crystal & symmetry & case & experiment & functional & remark & result \\
\hline
MgGeSbAs & I212121 & - & - & hybrid DFT (HSE06) & - & E$_{form}$ -0.2 eV/atom \\
V$_5$Ir intermetallic & Cmmm, #65 & - & - & vdW-DF2 & - & N(E) within ~0.2 eV of E$_F$ 0.810 states/eV per atom \\
titanium vanadium oxide TiVO$_4$ & Imm2, #44 & - & - & DFT (r2SCAN) & - & calculated band gap 0.0 eV \\
Sr2AuN & R-3m & - & Sr2AuN (Cmcm): volume = 23.61 Å³/atom (diffraction) & PET-OMAD-S (machine-learned potential) & - & volume 23 A^3/atom \\
Ta$_2$Co$_3$Cu$_3$ intermetallic & Cm, #8 & (010) surface, d$_{slab}$ = 9.0 Å & - & HISS & doubtful: it includes the strain energy of another functional's geometry & surface formation energy 2.7 J m⁻² \\
Pb$_3$S$_2$Se & C2/c, #15 & - & - & PET-MAD-S 1.6 (machine-learned potential) & - & softest optical mode frequency at q = 0 (negative if unstable) 18.08 cm⁻¹ \\
neodymium rhodium silicide NdRhSi$_3$ & I4mm, #107 & substitutional germanium impurity at the silicon site (Ge$_{\mathrm{Si}}$) (4-fold site), 16.7% Ge substitution & - & DFT (PBEsol) & - & N(E) within ~0.4 eV of E$_F$ 1.311 states/eV per atom; spin polarization ratio near the Fermi energy 75.87 %; net magnetic moment of the simulation cell (spin only) 6.553 μB; highest spin magnetic moment among all atomic sites 3.177 μB \\
cesium scandium sulfide CsScS$_2$ & P6$_3$/mmc, #194 & - & - & r2SCAN-L & - & calculated maximum bandgap in the neighbourhood of the Fermi energy 1.922 eV; calculated ε(lowest unoccupied) − ε(highest occupied) 1.922 eV \\
La$_2$Rh$_4$Ga$_3$Al intermetallic & P-4m2, #115 & - & - & AM05 & - & N(E) within ~0.4 eV of E$_F$ 0.560 states/eV per atom \\
indium tin bismuth antimonide In$_4$Sn$_4$BiSb$_3$ & P-43m, #215 & - & - & PET-OMat-S (machine-learned potential) & doubtful: the cell and its end members may not have kept one structure & ΔE$_{mix}$ vs. F-43m InSnBi and F-43m InSnSb 2.619 meV atom⁻¹ \\
iron cobalt silicide Fe$_6$CoSi & P4/mmm, #123 & substitutional antimony impurity at the silicon site (Sb$_{\mathrm{Si}}$), 1 in every 4 substituted & - & DFT (r2SCAN) & - & N(E) within ~0.4 eV of E$_F$ 0.541 states/eV per atom; spin polarization ratio near the Fermi energy -38.49 %; net magnetic moment of the simulation cell (spin only) 68.86 μB; highest spin magnetic moment among all atomic sites 2.717 μB \\
SnSiGe2 & Pmm2 & neutral Sn-on-Si antisite (site 3 of 3), 32-atom cell & - & r2SCANh & - & calculated maximum bandgap in the neighbourhood of the Fermi energy 0.500 eV; calculated ε(lowest unoccupied) − ε(highest occupied) 0.500 eV \\
ZrMoGe & Pnma & (010) surface, 5.3 Å film & - & HISS & - & calculated band gap 0.0 eV \\
Hf$_2$Zn intermetallic & I4/mmm, #139 & substitutional tantalum impurity at the hafnium site (Ta$_{\mathrm{Hf}}$), 1 in every 18 substituted & - & r2SCAN+SOC & - & N(E) within ~0.4 eV of E$_F$ 0.648 states/eV per atom \\
Ga3AlAs2Sb2 & Pm & - & - & evGW@r2SCAN & - & calculated maximum bandgap in the neighbourhood of the Fermi energy 0.504 eV; calculated ε(lowest unoccupied) − ε(highest occupied) 0.504 eV \\
Sc$_5$Sb$_3$PSe & Cm, #8 & - & - & PET-OMat-S (machine-learned potential) & - & volume 23 A^3/atom \\
Y$_6$PdIn$_2$ intermetallic & P-62m, #189 & substitutional lutetium impurity at the yttrium site (Lu$_{\mathrm{Y}}$) (14-fold site), 1 in every 18 substituted & - & MS-PBEl & - & N(E) within ~0.4 eV of E$_F$ 1.334 states/eV per atom \\
iron cobalt gallium carbide Fe$_2$CoGaC & P2/m, #10 & substitutional nitrogen impurity at the carbon site (N$_{\mathrm{C}}$), 1 in every 6 substituted & - & DFT (r2SCAN) & - & energy of substitution -0.7 eV \\
rubidium nickel oxide Rb$_4$NiO$_4$ & C2/m, #12 & - & - & HISS & - & highest spin magnetic moment among all atomic sites 1.130 μB \\
YNiSn & P-62m & (10-10) surface, 6.2 Å film & - & DFT (PBEsol) & - & work function φ 3.4 eV \\
RhPd$_3$ intermetallic & I4/mmm, #139 & (100) surface, d$_{slab}$ = 5.8 Å & - & DFT (LDA) & - & magnetization M 0.0 μ_B/atom \\
Pt$_5$Cu$_3$ intermetallic & R-3m, #166 & neutral platinum vacancy (V$_{\mathrm{Pt}}$) (site 1 of 3), 32 atoms per supercell & - & r2SCAN+SOC & - & N(E) within ~0.4 eV of E$_F$ 0.713 states/eV per atom \\
Cu$_2$TeBr$_6$ & R-3, #148 & - & - & rVV10 & - & calculated band gap 1.0 eV \\
IrRh2Al3 & P4/mmm & - & - & DFT (r2SCAN) & - & lattice parameter a 2.981 Å; lattice parameter c 8.956 Å \\